{"formula": "tetragonal Cu2FeBr4", "sg": "No. 121", "xc": "DFT-PBEsol", "atomic volume [Å³/atom]": 24.3}
{"formula": "tetragonal Na2CsNbO4", "sg": "No. 121", "case": "under biaxial strain of -2% in the (001) plane", "xc": "r²SCAN+D3(BJ)", "atomic volume [Å³/atom]": 17.2}
{"formula": "monoclinic CsPdCl3", "sg": "No. 12", "xc": "DFT-PBEsol", "atomic volume [Å³/atom]": 32.1}
{"formula": "LaAlSi", "sg": "P-6m2", "xc": "HISS", "atomic volume [Å³/atom]": 22.7}
{"formula": "1T-vanadium disulfide", "xc": "HSE06+D3(BJ)", "atomic volume [Å³/atom]": 16.5}
{"formula": "cubic Nb3Co", "sg": "No. 223", "xc": "DFT-PBEsol", "atomic volume [Å³/atom]": 15.8}
{"formula": "D022 VNi3", "sg": "I4/mmm", "xc": "MEAM (force field)", "atomic volume [Å³/atom]": 12.0, "measured": "volume 11.31 Å³/atom (diffraction)"}
{"formula": "MoMnFeAl", "sg": "P4mm", "xc": "LAK", "atomic volume [Å³/atom]": 12.9}
{"formula": "InGaI6", "sg": "C2", "xc": "HSE06+D3(BJ)", "atomic volume [Å³/atom]": 35.4}
{"formula": "hexagonal YNiCu", "sg": "No. 187", "xc": "DFT-HSE06", "atomic volume [Å³/atom]": 17.8}
{"formula": "tetragonal ScMnNi2", "sg": "No. 123", "xc": "DFT-PBEsol", "remark": "doubtful: it relaxed to a cell whose proportions differ from the given one's by over 8%", "atomic volume [Å³/atom]": 13.1}
{"formula": "monoclinic SrLaO4", "sg": "No. 8", "case": "under biaxial strain of +2.25% in the (100) plane", "xc": "PET-OMat-S (machine-learned potential)", "atomic volume [Å³/atom]": 17.1}